Calculated properties

PBE+SOC run on titanium niobium carbide (TiNbC2) (P4/mmm) finished: average DOS within approximately ±0.2 eV of the Fermi level = 0.322 states/eV per atom, mean carrier speed at the Fermi energy = 6.405 10⁵ m/s
PET-OMat-S (machine-learned potential) run on ilmenite NiTiO3, uniaxial strain ∥ [1-100]: +2.4% finished: mean atomic volume = 10.5 A^3/atom; vs experiment: unstrained NiTiO3 (R-3): volume = 10.08 Å³/atom (diffraction)
PBE run on gallium phosphide (GaP) finished: Poisson's ratio (Hill) = 0.227, empirically estimated Vickers hardness = 7.732 GPa, isotropic aggregate V_P = 6.008 km/s, S-wave velocity of the polycrystalline material = 3.572 km/s, Debye temperature Θ_D from the average sound velocity = 427.9 K; vs experiment: Poisson's ratio = 0.31 (single crystal), Knoop hardness = 964 kgf/mm² (zincblende), longitudinal speed of sound = 6.32 km/s (298 K), transverse speed of sound = 3.75 km/s, Debye temperature = 445 K (cubic, 300 K)
PBE run on LiSbSe2 (Cm) (remark: doubtful: the gap is so narrow that the bands may be inverted) finished: orientationally averaged effective hole mass (harmonic average) = 0.082 m_0
PBE+U run on Na2AgCoO3 (P-1) finished: mean atomic volume = 14.1 A^3/atom
PBEsol run on CuAu-ordered Ga2AsSb (P-4m2) finished: lowest optical-branch frequency at the BZ center (negative for an imaginary mode) = 58.75 cm⁻¹
AM05 run on HfSiC2 (P63mc) finished: E_form = 0.01 eV atom⁻¹
PBE run on intermetallic ZnCu2 (I4/mmm), under biaxial strain of +2% in the (001) plane, other dimensions fixed finished: mean nearest-neighbour distance = 2.571 Å, shortest Zn–neighbor distance in the first coordination shell = 2.590 Å, longest Zn–neighbour distance in the first coordination sphere = 2.590 Å